{"compound": "AgBS2", "system": "(100)-oriented film, about 13 Å thick (on the ordered crystal's own axes)", "method": "PBEsol", "ionization energy [eV]": 5.7}
{"compound": "orthorhombic V3Ti (001)", "space_group": "Cmcm", "system": "4.2 Å film", "method": "vdW-DF-C09", "remark": "doubtful: it includes the strain energy of another functional's geometry", "surface energy [J/m2]": 2.6}
{"compound": "Cd3ZnS3Se", "space_group": "Cm", "system": "(010) surface, 4.1 Å film", "method": "HSE06", "electron affinity [eV]": 3.3}
{"compound": "Zn2CdS3", "space_group": "Cmc21", "system": "(110) surface, 11.7 Å film", "method": "PBEsol", "electron affinity [eV]": 3.9}
{"compound": "monoclinic Ta6Y3ON11", "space_group": "Cm", "system": "middle pair", "method": "HSE06", "remark": "doubtful: it includes the strain energy of another functional's geometry", "interaction energy of the pair (negative for attraction) [eV]": 0.009}
{"compound": "tetragonal ZnAu2At4", "space_group": "P-42m", "system": "magnesium substituting for gold, 1 in 8", "method": "HSE06", "theoretical widest gap near the Fermi level [eV]": 1.007, "theoretical gap between filled and empty levels [eV]": 0.000}
{"compound": "trigonal RuMn2C6N6", "space_group": "P-31m", "method": "evGW0@r2SCAN", "theoretical widest gap near the Fermi level [eV]": 5.510, "theoretical gap between filled and empty levels [eV]": 5.510}
{"compound": "Sb4Te3", "space_group": "R-3m", "system": "Cr substituting for Sb (3-fold site), 1 in 16", "method": "r²SCAN", "lattice constant a [Å]": 4.323, "lattice constant c [Å]": 41.74, "mean distance from the doped site to its 3 nearest neighbours [Å]": 2.878, "change in volume per atom [%]": -3.536}
{"compound": "tetragonal AlGaSrSe4 (101)", "space_group": "P4/nbm", "system": "9.6 Å film", "method": "HSE06", "electron affinity [eV]": 3.4}
{"compound": "trigonal FeMn2Sr3O9", "space_group": "P3m1", "system": "sodium substituting for strontium (site 2 of 3), 1 in 9", "method": "LDA", "density of states within about 0.4 eV of the Fermi level [states/eV per atom]": 0.393, "spin polarisation near the Fermi level [%]": 20.57, "net spin moment of the cell [μB]": 11.06, "largest spin moment on one atom [μB]": 2.585}
{"compound": "hexagonal Cu2Ni7 (10-10)", "space_group": "P-62m", "system": "5.9 Å film", "method": "PBEsol", "work function [eV]": 5.1}
{"compound": "tetragonal SnY5Se4 (100)", "space_group": "I4/m", "system": "4.6 Å film", "method": "HSE06", "remark": "doubtful: it includes the strain energy of another functional's geometry", "surface energy [J/m2]": 0.8}
{"compound": "alpha-GaLiO2", "method": "GW (G0W0@PBE)", "theoretical band gap [eV]": 6.0, "measured": "GaLiO2 (Pna21): optical gap = 5.6 eV (at an unstated temperature, on a sample made by ion exchange)"}
{"compound": "NbAuAl", "space_group": "P63/mmc", "method": "MACE-MPA-0 (machine-learned potential)", "shear modulus (Hill average) [GPa]": 53.57, "Young's modulus (Hill average) [GPa]": 143.5, "elastic constant C11 [GPa]": 214.4, "elastic constant C12 [GPa]": 121.7, "elastic constant C13 [GPa]": 114.2, "elastic constant C33 [GPa]": 210.6}
{"compound": "B-Ta2O5", "system": "indium substituting for tantalum, 1 in 8", "method": "PBEsol", "substitution energy [eV]": 9.0}
{"compound": "normal spinel SnMg2O4", "method": "HSE06", "bulk modulus [GPa]": 160}